Calculated properties

* beta-GeBr4, +1.5% biaxial strain in the (001) plane: LDA V/N 31.2 Å^3/atom; vs measured: unstrained GeBr4 (P21/c): volume 34.68 Å³/atom (93 K, diffraction)
* SnSi4C5 in R3m: PET-OMat-S (machine-learned potential) (remark: without LO-TO splitting) ω_max(Γ) 906 cm⁻¹
* ordered Sn0.25Ge0.375Si0.375 in Cm, no. 8: PET-MAD-S 1.6 (machine-learned potential) E_form 0.10 eV atom⁻¹
* Al4PN3 in P-43m, no. 215: GGA-PBE Vickers hardness (empirical model) 12.69 GPa, v_L (polycrystal) 9.449 km/s, polycrystalline shear wave velocity 5.362 km/s, Debye temperature from elastic constants 757.9 K
* ordered Mg0.2Zn0.8Se0.4Te0.6 in I-4m2, no. 119: PET-MAD-S 1.6 (machine-learned potential) second-order elastic constant C44 32.17 GPa, Poisson's ratio (Hill) 0.293, v_L (polycrystal) 3.987 km/s, polycrystalline shear wave velocity 2.157 km/s, Debye temperature from elastic constants 239.2 K
* Sr5V2Cr3O14 in P1, no. 1: PBE+U E_form -2.82 eV atom⁻¹
* BiSbTe3 in Pmc21, no. 26, +0.8% biaxial strain in the (001) plane: PBE+D3(BJ) longest Sb–X distance (X = first-shell neighbor) 3.276 Å, out-of-plane strain normal to (001) -0.847 %
* eta-Hf3N2 in R-3m, no. 166: rev-vdW-DF2 average DOS within approximately ±0.2 eV of the Fermi level 0.316 states/eV per atom